Q: What does PET-MAD-S 1.6 (machine-learned potential) give for InScY$_{2}$P$_{4}$ in I$\bar{4}$m2?
A: The lowest ω$_{opt}$(Γ) (< 0 if imaginary) is 35.73 1/cm.

Task: estimate the rev-vdW-DF2 result for montroydite (HgO) (+1.5% uniaxial strain along [100], other dimensions held).
Answer: electron band mass 1.30 m_e

Q: What does GGA-PBEsol give for ZnMgSe$_{2}$ in R3m?
A: The E$_{f}$ is -0.93 eV/atom.

Q: What does GGA-PBEsol give for Ti$_{4}$NbN$_{5}$ in I4/mmm?
A: The single-crystal elastic constant C33 is 665.8 GPa, the single-crystal elastic constant C44 is 151.6 GPa, the VRH Poisson's ratio is 0.244, the longitudinal sound speed in the polycrystalline material is 9.547 km s⁻¹, the aggregate shear-wave velocity V$_{S}$ is 5.557 km s⁻¹ and the θ$_{D}$^el is 864.6 K.

Task: estimate the MS-PBEl result for V6AlSn in P-3.
Answer: density of states within about 0.4 eV of the Fermi energy 1.247 states/eV per atom

Q: What does r²SCAN give for chalcopyrite InAgSe$_{2}$ in I$\bar{4}$2d (+0.8% uniaxial strain along [001])?
A: The theoretical lowest direct bandgap is 0.377 eV.
Experiment gives unstrained InAgSe2 (I-42d) a band gap of 1.2 eV (powder, optical band gap).

Q: What does r²SCAN give for PtCoMnMg in F$\bar{4}$3m (on the lattice of MgMnRhPt)?
A: The density of states within about 0.2 eV of the Fermi energy is 0.797 states/eV per atom, the average Fermi velocity is 2.987 10⁵ m/s, the spin polarization near the Fermi level is -58.76 %, the Hill shear modulus is 49.51 GPa, the Hill Young's modulus E$_{H}$ is 125.8 GPa and the single-crystal elastic constant C11 is 124.7 GPa.

Q: What does M11-L give for VLiSe$_{2}$ in R3m (+0.75% biaxial strain in the (0001) plane) (remark: doubtful: the gap is so narrow that the bands may be inverted)?
A: The electron band mass is 0.94 m_e.

Q: What does DFT-LDA give for Au2GeO3 in P21/m (remark: doubtful: it includes the strain energy of another functional's geometry)?
A: The E$_{f}$ is -0.78 eV/atom.

Q: What does DFT-LDA give for C6H16O14 in P-1 (-0.5% biaxial strain in the (001) plane)?
A: The theoretical band-gap energy is 5.81 eV.

Task: estimate the GGA-PBEsol result for CdFeHf$_{2}$ in P4/mmm (remark: without LO-TO splitting).
Answer: highest Γ-point phonon frequency 173 1/cm

Q: What does r²SCAN give for HgKF$_{3}$ in Pm$\bar{3}$m?
A: The compression modulus is 60 GPa.

Q: What does rev-vdW-DF2 give for CdPb$_{3}$Se$_{4}$ in Amm2 (at 3 GPa)?
A: The median optical transition energy is 2.511 eV.

Q: What does HSE give for CrTa$_{2}$TiN$_{4}$ in R3m?
A: The density of states within about 0.2 eV of the Fermi energy is 0.275 states/eV per atom, the spin polarization near the Fermi level is -4.03 % and the highest spin moment of any atom is 2.568 Bohr magnetons.

Q: What does DFT-LDA give for MoW$_{2}$Si$_{2}$ in P4/mbm?
A: The volume per atom is 13.9 Å³ per atom.

Task: estimate the GGA-PBEsol result for pyrochlore Mn$_{2}$Lu$_{2}$O$_{7}$ (at 4 GPa).
Answer: theoretical band-gap energy 1.11 eV

Task: estimate the PBEsol+D3 result for SnMgCl$_{6}$ in P312.
Answer: single-crystal elastic constant C33 72.18 GPa, single-crystal elastic constant C44 24.28 GPa, VRH Poisson's ratio 0.281, longitudinal sound speed in the polycrystalline material 4.704 km s⁻¹, aggregate shear-wave velocity V$_{S}$ 2.596 km s⁻¹ and θ$_{D}$^el 305.5 K

Q: What does GGA-PBEsol give for Sc$_{2}$SmO$_{4}$Cl in P4/mmm?
A: The density of states within about 0.2 eV of the Fermi energy is 0.579 states/eV per atom, the spin polarization near the Fermi level is 100 % and the highest spin moment of any atom is 4.932 Bohr magnetons.

Task: estimate the GGA-PBEsol result for SnIn$_{2}$Au$_{6}$Sb in P$\bar{6}$m2.
Answer: density of states within about 0.2 eV of the Fermi energy 0.461 states/eV per atom

Q: What does GGA-PBEsol give for AsInPbCl$_{6}$ in P312 (on the lattice of ScInPbCl6) (remark: doubtful)?
A: The electron band mass is 0.52 m_e.

Task: estimate the SevenNet-0 (machine-learned potential) result for Ta6WSi in Pm-3.
Answer: Hill shear modulus 57.36 GPa, Hill Young's modulus E$_{H}$ 157.9 GPa, single-crystal elastic constant C11 318.8 GPa, single-crystal elastic constant C12 160.0 GPa, single-crystal elastic constant C44 46.05 GPa and VRH Poisson's ratio 0.376

Q: What does GGA-PBEsol give for Cd$_{2}$NiY$_{3}$ in P$\bar{3}$m1 (on the lattice of Y3PtCd2)?
A: The density of states within about 0.2 eV of the Fermi energy is 0.663 states/eV per atom.

Q: What does r²SCAN give for Rb2AgTlF6 in C2/m (+2% uniaxial strain along [100], other dimensions held) (remark: doubtful)?
A: The harmonic mean of the directional hole effective masses is 1.830 m_e.

Task: estimate the RS-DDH result for InYOSe$_{2}$ in P4/nmm.
Answer: theoretical lowest direct bandgap 1.487 eV

Q: What does N12 give for Co$_{5}$Te$_{8}$ in C2/m?
A: The density of states within about 0.4 eV of the Fermi energy is 0.648 states/eV per atom, the spin polarization near the Fermi level is -5.54 % and the highest spin moment of any atom is 0.396 Bohr magnetons.

Task: estimate the r²SCAN result for Bi2RuFeO6 in P4/mmm.
Answer: theoretical band-gap energy 0.00 eV

Q: What does HSE give for PdCoSrO$_{6}$ in P$\bar{3}$1m (+2% uniaxial strain along [0001], other dimensions held) (remark: doubtful)?
A: The magnetic moment per atom is 0.11 Bohr magnetons per atom.

Task: estimate the EAM (force field) result for Ni$_{2}$Pt$_{5}$Co$_{2}$Pd in P2/m.
Answer: Hill shear modulus 63.94 GPa, Hill Young's modulus E$_{H}$ 176.0 GPa, VRH Poisson's ratio 0.377, longitudinal sound speed in the polycrystalline material 4.418 km s⁻¹, aggregate shear-wave velocity V$_{S}$ 1.967 km s⁻¹ and θ$_{D}$^el 279.3 K

Task: estimate the HSE result for Na$_{2}$Hg$_{2}$GeSn in P$\bar{6}$m2.
Answer: volume per atom 24.0 Å³ per atom

Task: estimate the HSE06+D3(BJ) result for C$_{3}$H$_{5}$N$_{3}$O$_{8}$ in Cmc2$_{1}$ (at 4 GPa).
Answer: theoretical lowest direct bandgap 5.528 eV

Task: estimate the HSE result for K2MgZrSe3S in Pm.
Answer: theoretical band-gap energy 1.79 eV

Q: What does DFT-LDA give for SrO$_{2}$ in I4/mmm (-2% uniaxial strain along [100])?
A: The strain energy is 2.650 meV atom⁻¹ and the σ$_{uniaxial}$ (tensile > 0) is -3.226 GPa.